With DFT (PBEsol), we obtain for Ge1 Si1 Ta2 Zr2 (Imma, no. 74) ((001) in-plane biaxial strain of +2%) a volume of 19 Å³ per atom. With rev-vdW-DF2, we obtain for Hf2 Se3 Te1 (Cm, no. 8) (at 8 GPa) a volume of 23 Å³ per atom. With DFT (r2SCAN), we obtain for Ga2 Hg1 La1 Pd1 (I-4m2, no. 119) a volume of 21 Å³ per atom. Calculations on D019 MoCo3 with optB86b-vdW (remark: doubtful: it includes the strain energy of another functional's geometry) yield a formation energy of -0.1 eV per atom. Experimentally, it has a formation enthalpy of -21.2 kJ/mol (298 K, solid-electrolyte emf data). With rSCAN, we obtain for Rh1 Ti5 (P4/mmm, no. 123) (remark: doubtful: it includes the strain energy of another functional's geometry) a formation energy of -0.3 eV per atom. With MACE-MPA-0+D3(BJ) (machine-learned potential), we obtain for Cd1 O2 S2 Zn3 (C2, no. 5) a volume of 16 Å³ per atom. Calculations on As1 La1 S2 (P1, no. 1) (with the lattice vectors of ScAsS2) with hybrid DFT (HSE06) yield a computed smallest direct gap of 0.304 eV. With DFT (PBEsol), we obtain for C1 Ti1 V1 (Cmmm, no. 65) a density of states within about 0.2 eV of the Fermi level of 0.561 states/eV per atom, a Drude plasma energy (mean over directions) of 3.656 eV and a resistivity times mean free path, ρλ (mean over directions) of 12.67 10⁻¹⁶ Ω m². With DFT (r2SCAN), we obtain for Zn5Se4Te (I-4m2) a lowest optical phonon at the zone centre (negative if imaginary) of 48.35 cm⁻¹. With DFT (r2SCAN), we obtain for C1 Si1 Ta2 (P63/mmc, no. 194) a formation energy of -0.6 eV per atom. With DFT (PBEsol), we obtain for Ag1 B1 O4 Sn1 (I-4, no. 82) (remark: doubtful) a hole mass (harmonic mean over directions) of 2.557 m_e. Calculations on In2 Pd3 S2 (R-3m, no. 166) with PET-OMAD-S (machine-learned potential) yield a volume of 18 Å³ per atom. Calculations on Pt3Ag2 (P-3m1) with DFT (r2SCAN) yield a lattice constant a of 2.769 Å, a lattice constant c of 11.97 Å, a density of 16.73 g/cm³ and a mean distance to the nearest neighbour of 2.769 Å. With DFT (r2SCAN), we obtain for AgZn2AlO4 (I-42m) a volume of 12 Å³ per atom. Calculations on Ag1 Ta1 Zr1 (P4/nmm, no. 129) with EAM (force field) yield an elastic constant C44 of 67.03 GPa, a Poisson's ratio (Hill average) of 0.353, a longitudinal speed of sound in a polycrystal of 4.154 km/s, a transverse speed of sound in a polycrystal of 1.982 km/s and an elastic Debye temperature of 246.4 K. Calculations on HgAlSeI (P3m1) (on the lattice of HgAlTeI) with optB88-vdW yield a computed band gap of 0.6 eV. With DFT (PBEsol), we obtain for Br2 F2 K1 Rb1 (Cmcm, no. 63) ((100) in-plane biaxial strain of +1.5%) a static dielectric constant of 11. With DFT (PBEsol), we obtain for Au1 Pd1 Sn1 (I4mm, no. 107) a density of states within about 0.2 eV of the Fermi level of 0.347 states/eV per atom, a shear modulus (Hill average) of 21.25 GPa, a Young's modulus (Hill average) of 60.53 GPa, an elastic constant C11 of 137.4 GPa, an elastic constant C12 of 123.5 GPa and an elastic constant C13 of 123.5 GPa. With mBEEF, we obtain for Ba1 Ca3 Pd1 (Pm-3m, no. 221) a formation energy of -0.3 eV per atom. With DFT (r2SCAN), we obtain for Br4 Cs2 Pb1 (C2/m, no. 12) ((010) in-plane biaxial strain of -2%) a static dielectric constant of 14. With DFT (r2SCAN), we obtain for 2H-SiC (P63mc, no. 186) (under uniaxial strain of -3% in the [0001] direction) a mean transverse strain of 0.264 %. Calculations on ZrTiPd (P4/nmm) (-1.6% biaxial strain in the (001) plane) with EAM (force field) (remark: doubtful: it relaxed to a cell whose proportions differ from the given one's by over 8%; without LO-TO splitting) yield a highest zone-center phonon of 236 cm⁻¹. With DFT (r2SCAN), we obtain for Ag2Pt5 (I4/mmm) (on the lattice of Ag2Ru5) (remark: without LO-TO splitting) a highest zone-center phonon of 222 cm⁻¹. With hybrid DFT (HSE06), we obtain for Ca2 H8 Pd1 Pt1 (C2/m, no. 12) (remark: doubtful: it includes the strain energy of another functional's geometry) an energy of mixing from CaPtH4 and CaPdH4 in the Immm structure of 0.138 meV/atom.